{"compound": "L12 FeNi3", "system": "ε_[110] = -2%, uniaxial", "method": "DFT (r2SCAN)", "density of states within about 0.2 eV of the Fermi level [states/eV per atom]": 0.586, "mean Fermi velocity [10⁵ m/s]": 3.877, "spin polarisation near the Fermi level [%]": -55.49, "largest spin moment on one atom [μB]": 3.199, "energy relative to the unstrained cell [meV/atom]": 4.420, "uniaxial stress, positive in tension [GPa]": -6.575, "observed": "unstrained FeNi3 (Cu3Au type, Pm-3m): ordered moment = 2.97 μB (for Fe, ordered, neutron diffraction)"}
{"compound": "trigonal Sn2SSeTe2", "space_group": "P3m1, no. 156", "system": "under biaxial strain of +1% in the (0001) plane", "method": "rVV10", "remark": "doubtful: it relaxed to a cell whose proportions differ from the given one's by over 8%", "density of states within about 0.2 eV of the Fermi level [states/eV per atom]": 0.427, "energy relative to the unstrained cell [meV/atom]": 0.910, "mean in-plane stress, positive in tension [GPa]": 0.556}
{"compound": "Ba2MnTeO6", "space_group": "Fm-3m", "system": "-1.5% biaxial strain in the (001) plane", "method": "DFT (r2SCAN)", "remark": "not the ground state", "net moment [μB per atom]": 0.50}
{"compound": "monoclinic AlB3P3As", "space_group": "Pm, no. 6", "method": "DFT-PBEsol", "elastic Debye temperature [K]": 729.9}
{"compound": "hexagonal RhIr2Mg3Si3", "space_group": "P-62m, no. 189", "method": "DFT (r2SCAN)", "density [g/cm³]": 8.094, "mean distance to the nearest neighbour [Å]": 2.562, "lattice constant a [Å]": 7.021, "lattice constant c [Å]": 3.098, "mean distance from the Si site to its 12 nearest neighbours [Å]": 2.780}
{"compound": "tetragonal CoMo2", "space_group": "I4/mcm, no. 140", "method": "EAM (force field)", "bulk modulus [GPa]": 252}
{"compound": "rhombohedral Al6InP7", "space_group": "R3m, no. 160", "method": "DFT (r2SCAN)", "transverse speed of sound in a polycrystal [km/s]": 4.188, "elastic Debye temperature [K]": 500.7}
{"compound": "delafossite PdRhO2", "method": "DFT (r2SCAN)", "lattice constant a [Å]": 3.036, "lattice constant c [Å]": 18.09, "density [g/cm³]": 8.325, "mean distance to the nearest neighbour [Å]": 2.005, "shortest distance from O to its first shell of neighbours [Å]": 1.998, "longest distance from O to its first shell of neighbours [Å]": 2.027, "observed": "a = 3.024, c = 18.096 Å (295 K, powder X-ray diffraction)"}
{"compound": "Ru2CoPtNi2Al6", "space_group": "I4mm", "method": "hybrid DFT (HSE06)", "theoretical band gap [eV]": 0.00}
{"compound": "hexagonal Zn2Au3Sr", "space_group": "P6/mmm, no. 191", "method": "SevenNet-0 (machine-learned potential)", "shear modulus (Hill average) [GPa]": 19.11, "Young's modulus (Hill average) [GPa]": 53.30, "elastic constant C11 [GPa]": 99.79, "elastic constant C12 [GPa]": 66.33, "elastic constant C13 [GPa]": 75.63, "elastic constant C33 [GPa]": 140.7}
{"compound": "MgSnZn3O5", "space_group": "Imm2", "method": "HISS", "remark": "doubtful", "theoretical smallest direct gap [eV]": 1.135}
{"compound": "β-Ga2O3", "space_group": "C2/m", "system": "-2.4% biaxial strain in the (100) plane", "method": "DFT-PBEsol", "static permittivity": 11.7, "observed": "unstrained Ga2O3 (C2/m): static permittivity = 10 (approximate)"}